Computed values

Crystal & Symmetry & System & experiment & Method & Remark & Result \\
\hline
Li6UO6 & R-3 & - & Li6UO6 (R-3m): volume 11.35 Å³/atom (diffraction) & DFT (r2SCAN) & - & volume 11.4 Å³ per atom \\
TiTa2W8 & C2/m & - & - & PET-MAD-S 1.6 (machine-learned potential) & - & lowest optical phonon at the zone centre (negative if imaginary) 96.90 cm⁻¹ \\
Ti2SrBaO6 & Pmm2, no. 25 & - & - & rigid-ion Morse (force field) & doubtful & volume 12.4 Å³ per atom \\
PbO2 & Pnma, no. 62 & - & - & DFT (PBEsol) & - & density of states within about 0.4 eV of the Fermi level 0.573 states/eV per atom \\
Ga4AlSb3As2 & R3m, no. 160 & - & - & SCAN & - & density of states within about 0.2 eV of the Fermi level 0.029 states/eV per atom \\
Mg3Hg2Se3Te2 & Cm, no. 8 & - & - & hybrid DFT (HSE06) & - & mean distance from the Mg site to its 4 nearest neighbours 2.674 Å \\
C8H4N2S2 & P21/c, no. 14 & 3 GPa & - & r²SCAN+D3(BJ) & - & hole mass (harmonic mean over directions) 1.878 m_e \\
A15 PtV3 & Pm-3n, no. 223 & -1% isotropic strain within the (001) plane & unstrained PtV3 (Pm-3n): volume 13.89 Å³/atom (diffraction) & PET-OMat-S (machine-learned potential) & - & volume 13.7 Å³ per atom \\
La3Y2AlO9 & P3m1 & - & - & MACE-MPA-0+D3(BJ) (machine-learned potential) & - & volume 14.1 Å³ per atom \\
Au & - & +1.2% [110] uniaxial strain & - & hybrid DFT (HSE06) & - & density of states within about 0.2 eV of the Fermi level 0.230 states/eV per atom; mean Fermi velocity 16.62 10⁵ m/s \\
3R-AlCuO2 & - & -2% [0001] uniaxial strain & - & DFT (r2SCAN) & - & mean electron mass 0.76 electron masses \\
W4MoTa & C2/m, no. 12 & - & - & DFT (r2SCAN) & - & density 17.28 g/cm³; mean distance to the nearest neighbour 2.745 Å; lattice constant a 10.09 Å; lattice constant b 3.189 Å; lattice constant c 6.374 Å; β of the conventional cell 108.4 ° \\